Computed values

Calculations on trigonal BaSbAsO6 [P312] with DFT (r2SCAN) yield a V/N of 14.7 A^3/atom.

With hybrid DFT (HSE06), we obtain for trigonal Co7NiCu4 intermetallic [P3m1] a DOS near EF (about ±0.4 eV) of 0.300 states/eV per atom, a near-EF spin polarization of -24.61 % and a maximum atom-resolved spin moment of 2.162 μB.

With DFT-PBEsol, we obtain for a neutral La-on-Sr antisite (LaSr) (next to 1 La, 12 Pt and 3 Sr) in monoclinic Sr3LaPt8 intermetallic [Cm] (36-atom host supercell) a DOS near EF (about ±0.4 eV) of 0.591 states/eV per atom.

Calculations on a slab model of the (0001) surface of AuCu2Sn4 intermetallic (roughly 9 angstroms thick, using the ordered phase's crystallographic axes) with LDA+SOC yield a DOS near EF (about ±0.2 eV) of 0.516 states/eV per atom.

With DFT (r2SCAN), we obtain for Cu on the Ni site (CuNi) (4-fold site) in orthorhombic strontium platinum nickel germanide (Sr2PtNi3Ge4) [C222] (1 out of 9) a substitutional energy of 0.25 eV.

Calculations on orthorhombic Sr4Ag intermetallic [Fdd2] with hybrid DFT (HSE06) yield a DOS near EF (about ±0.2 eV) of 0.733 states/eV per atom.

With hybrid DFT (HSE06), we obtain for the orthorhombic PbN3Br(010) surface [Pnma] (4.2 Å thick layer) a surface formation energy of 0.07 J/m².

Calculations on the (001) surface of CoCu3Sn6 [P21/c] (13.7 Å film) with hybrid DFT (HSE06) yield an electron work function of 4.29 eV.

Calculations on monoclinic PbSnSTe [P21/m] with PET-OMAD-S (machine-learned potential) yield a Voigt–Reuss–Hill shear modulus of 24.23 GPa, a Hill-averaged Young's modulus of 61.81 GPa, a Poisson's ratio from the Hill-averaged bulk and shear moduli of 0.275, an isotropic aggregate VP of 3.313 km/s, a transverse sound velocity vt of the polycrystalline aggregate of 1.844 km/s and a Debye temperature from elastic wave velocities of 200.7 K.

Calculations on cubic Cr6IrRh intermetallic [Pm-3] with DFT (r2SCAN) yield a DOS near EF (about ±0.4 eV) of 1.353 states/eV per atom and a ΔE_mix vs. Pm-3n Cr3Ir and Pm-3n Cr3Rh of -0.945 meV/atom.

With hybrid DFT (HSE06), we obtain for the monoclinic ZrO2(110) surface [P21/c] (7.3 Å thick layer) a calculated minimum vertical band gap of 5.420 eV. As measured, bulk ZrO2 (monoclinic, P21/c) has a smallest direct gap of 5.3 eV (electron energy loss spectroscopy).

Calculations on Ir on the Co site (IrCo) in tetragonal TaCoCuAl intermetallic [P4mm] (1 out of 8) with DFT (r2SCAN) yield a DOS near EF (about ±0.4 eV) of 0.577 states/eV per atom.

With rev-vdW-DF2, we obtain for the (10-10) surface of hexagonal strontium ruthenium germanide (SrRuGe3) [P63/mmc] (10.6 Å thick layer) an electron work function of 3.78 eV.

With rev-vdW-DF2, we obtain for hexagonal lithium beryllium arsenide (LiBeAs) [P63mc] (remark: doubtful: it includes the strain energy of another functional's geometry) a ΔHf of -0.48 eV per atom.

With r2SCAN+SOC, we obtain for the (0001) surface of hexagonal IrRh3Cu3 intermetallic [P63/m] (8.6 Å thick layer) an electron work function of 5.08 eV.

With hybrid DFT (HSE06), we obtain for monoclinic SnGe2ZnO4 [Pm] a calculated VBM–CBM gap of 1.79 eV.

Calculations on Te substituting for Zn (6-fold site) in Zn2TiO4 [P4322] (1 in 8) with hybrid DFT (HSE06) yield a substitutional energy of 5.49 eV.

With DFT (r2SCAN), we obtain for monoclinic ordered Rb0.25K0.75GaH [Pm] a mean Rb–neighbor distance (4 nearest neighbors) of 2.799 angstrom.

With AM05, we obtain for tetragonal ordered Cd0.2Hg0.8Se0.4Te0.6 [I-4m2] a ΔHf of -0.26 eV per atom.

With mBEEF, we obtain for a neutral Pt vacancy (site 4 of 5) in Pt5Cu3 [P1] (24-atom cell) a DOS near EF (about ±0.4 eV) of 0.857 states/eV per atom.

Calculations on the (010) surface of monoclinic barium lanthanum copper sulfide (BaLaCuS3) [P21/m] (8.1 Å thick layer) with DFT (r2SCAN) yield a mean nearest-neighbour distance of 2.555 angstrom, a z_max − z_min of the slab's atomic positions of 6.746 angstrom and a shortest interatomic distance d_min of 2.201 angstrom.

With hybrid DFT (HSE06), we obtain for S on the O site (SO) in triclinic La5B2N4O2 [P-1] (1 out of 4) a substitutional energy of 1.89 eV.

Calculations on NbMo [P4/nmm] with DFT (LDA) yield a DOS near EF (about ±0.2 eV) of 0.639 states/eV per atom.

With DFT (r2SCAN), we obtain for a neutral Mg vacancy in Mg2Pt5Au [Pbam] (32-atom cell) a mean outward relaxation of the nearest neighbours around the defect of -0.037 angstrom and a largest displacement magnitude among host-lattice atoms of 0.097 angstrom.